According to r2SCAN, a (110) slab of Ti2NbSn [Cmcm] has a work function φ of 4.20 eV.
According to r2SCAN+rVV10, a (0001) slab of SnIr2O6 [P-31m] has a work function φ of 5.47 eV.
According to r2SCAN, a (103) slab of Ta3Os2 [I4/mmm] has a work function φ of 3.95 eV.
At the r2SCAN level, the (21-31) surface of PrPd3Zn2 [P6/mmm] shows a work function φ of 3.93 eV.
According to r2SCAN, a (100) slab of GdMnAl4 [Cmcm] has a work function φ of 3.98 eV.
According to r2SCAN, a (10-2) slab of La2CoIrO6 [P21/c] has a work function φ of 3.49 eV.
According to r2SCAN, the (211) surface of Th2Tl [I4/mcm] has a work function φ of 3.55 eV.
According to r2SCAN, a (010) slab of Sr2Pd4Zn5 [Fmmm] has a work function φ of 2.52 eV.
At the r2SCAN level, a (01-18) slab of eta-Hf3N2 [R-3m] shows a work function φ of 2.75 eV.
At the r2SCAN+rVV10 level, a (103) slab of CdSn2As2 [I41/amd] shows a work function φ of 4.38 eV.
According to r2SCAN, the (11-20) surface of SrMg5 [P6/mmm] has a work function φ of 3.42 eV.
According to r2SCAN, a (0001) slab of ScCrC2 [P63/mmc] has a work function φ of 3.37 eV.
At the r2SCAN+rVV10 level, a (10-11) slab of Y2ReAl3 [R-3m] shows a work function φ of 3.11 eV.
According to r2SCAN, a (113) slab of NbPd6Al [P4/mmm] has a work function φ of 4.71 eV.
At the r2SCAN level, a (001) slab of perovskite SrIrO3 [Pnma] shows a work function φ of 3.36 eV. Experiment gives SrIrO3 (orthorhombic perovskite, Pnma) a work function of 5.3 eV (film, XPS secondary electron cut-off).
According to r2SCAN+rVV10, a (010) slab of Ba3MgTl [Cmcm] has a work function φ of 2.42 eV.
According to r2SCAN, a (110) slab of Sr2AgGe3 [Fmmm] has a work function φ of 3.36 eV.
According to r2SCAN, a (010) slab of La3Pt2Zn3 [Cmcm] has a work function φ of 3.06 eV.
At the r2SCAN level, a (100) slab of Sc2Zn2In [P4/mbm] shows a work function φ of 3.58 eV.
At the r2SCAN level, a (010) slab of LaMg2Pd [Cmcm] shows a work function φ of 2.71 eV.
At the r2SCAN level, a (1-21) slab of FeCo4Ni7 [P-1] shows a work function φ of 4.97 eV.
At the r2SCAN level, a (10-12) slab of Gd2ZrN3 [P-3m1] shows a work function φ of 1.80 eV.
At the r2SCAN level, the (001) surface of CrB-type NbB [Cmcm] shows a work function φ of 3.41 eV. Experimentally, NbB (Cmcm) has a work function of 3.61 eV (298 K).
At the r2SCAN level, a (111) slab of Nb5Ga2Sb [I4/mcm] shows a work function φ of 3.99 eV.
At the r2SCAN level, a (0001) slab of Mn3Fe2Ge3 [P63/mcm] shows a work function φ of 4.14 eV.
At the r2SCAN level, the (10-11) surface of Rh3BSb [P63/m] shows a work function φ of 4.60 eV.
According to r2SCAN, a (110) slab of trirutile Ta2VO6 has a work function φ of 4.25 eV.
According to r2SCAN, a (331) slab of Na3Pd [Fm-3m] has a work function φ of 2.59 eV.
At the r2SCAN level, a (22-43) slab of CaTi11B24 [R-3m] shows a work function φ of 4.14 eV.
According to r2SCAN, the (01-14) surface of Y3Zr2N4 [P-3m1] has a work function φ of 2.26 eV.
According to r2SCAN, a (10-12) slab of Gd2Ni3Si [P63/mmc] has a work function φ of 2.62 eV.
According to r2SCAN, a (010) slab of Sr3CuGa2 [C2/c] has a work function φ of 2.17 eV.